Computed values

* AlCu2Ni2 (I4/mmm, No. 139): SevenNet-l3i5 (machine-learned potential) (remark: doubtful: it relaxed to a cell whose proportions differ from the given one's by over 8%) shear modulus (Hill average) 44.49 GPa, Young's modulus (Hill average) 121.7 GPa, elastic constant C11 169.9 GPa, elastic constant C12 155.6 GPa, elastic constant C13 137.9 GPa, elastic constant C33 177.6 GPa
* Ga2CuLiS4 (Aem2, No. 39): PBE0 (remark: doubtful: it includes the strain energy of another functional's geometry) energy relative to the I-4 order 49.72 meV/atom
* Re2LaSiC (Cmcm, No. 63): r2SCAN+rVV10 (remark: doubtful: it includes the strain energy of another functional's geometry) energy of formation -0.49 eV/atom
* CuAgN (Cmce, No. 64): PBEsol energy of formation 0.63 eV/atom
* NiCo4Si10 (Immm, No. 71): LDA (VWN) density of states within about 0.4 eV of the Fermi level 0.292 states/eV per atom
* TiZr2HfO8 (P-42m, No. 111), -1.5% uniaxial strain along [001]: PBE calculated band gap 3.40 eV
* NbTaN2 (C2/m, No. 12), -2.4% uniaxial strain along [100]: r2SCAN volume 10.7 Å³/atom
* PNbS4 (I-4, No. 82), +2% biaxial strain in the (001) plane: SevenNet-l3i5 (machine-learned potential) energy relative to the unstrained cell 1.046 meV/atom, mean in-plane stress, positive in tension 0.281 GPa
* GaInS2 (P-3m1, No. 164), +1.5% biaxial strain in the (0001) plane: PBE+D3(BJ) (remark: without LO-TO splitting) top optical phonon 314 cm-1
* Zn5MgO6 (P3m1, No. 156): MACE-MPA-0+D3(BJ) (machine-learned potential) volume 12.1 Å³/atom
* Ti3SiC4 (P-43m): SevenNet-l3i5 (machine-learned potential) bulk modulus 164 GPa
* AlGa2P3 (P3m1, No. 156): PBEsol shear modulus (Hill average) 50.38 GPa, Young's modulus (Hill average) 126.3 GPa, elastic constant C11 161.8 GPa, elastic constant C12 52.11 GPa, elastic constant C13 42.33 GPa
* CdCuO2 (R3m), +1% uniaxial strain along [0001], other dimensions held: PBE net moment 0.13 μB/atom
* Zn3Ba2As2O2 (I4/mmm, No. 139), -3% biaxial strain in the (100) plane: PBEsol mean in-plane stress, positive in tension -3.869 GPa
* Al3CoIr2 (C2/m, No. 12), +2.4% uniaxial strain along [010], other dimensions held: PBEsol largest spin moment on one atom 0.170 μB, energy relative to the unstrained cell 8.372 meV/atom, uniaxial stress, positive in tension 8.566 GPa
* rock salt RbH: LDA hole mass (harmonic mean over directions) 0.761 m_e
* FeNdO3 (Pm-3m, No. 221), at 20 GPa: r2SCAN (remark: not the ground state) net moment 1.31 μB/atom
* wurtzite GaN (P63mc, No. 186), +2.4% biaxial strain in the (11-20) plane: PET-MAD-S 1.6+D3(BJ) (machine-learned potential) volume 11.7 Å³/atom; vs experimental value: unstrained GaN (P63mc): volume 11.52 Å³/atom (diffraction)
* InAlPSb (P-4m2), -2% uniaxial strain along [100]: PBEsol volume 26.8 Å³/atom
* NaLaZr2O6 (Amm2): SevenNet-0 (machine-learned potential) lowest optical phonon at the zone centre (negative if imaginary) -61.60 cm⁻¹
* BaGe (Cmcm, No. 63): PBE+D3(BJ) density of states within about 0.2 eV of the Fermi level 0.326 states/eV per atom, mean Fermi velocity 3.911 10⁵ m/s
* In6SbAs5 (P3m1, No. 156), -1% uniaxial strain along [0001]: GFN1-xTB (tight binding) energy relative to the unstrained cell 0.448 meV/atom, uniaxial stress, positive in tension -0.474 GPa
* FePS3 (C2/m, No. 12): LDA (remark: not the ground state) largest spin moment on one atom 3.241 μB; vs experimental value: ordered moment 4.52 μB (monoclinic layered, single crystal, for Fe, 2 K, single-crystal neutron diffraction)
* Fe2Co (Fmmm, No. 69), -2% biaxial strain in the (001) plane: PBE mean Fermi velocity 4.036 10⁵ m/s, spin polarisation near the Fermi level -36.43 %, largest spin moment on one atom 2.548 μB, energy relative to the unstrained cell 11.44 meV/atom, mean in-plane stress, positive in tension -8.362 GPa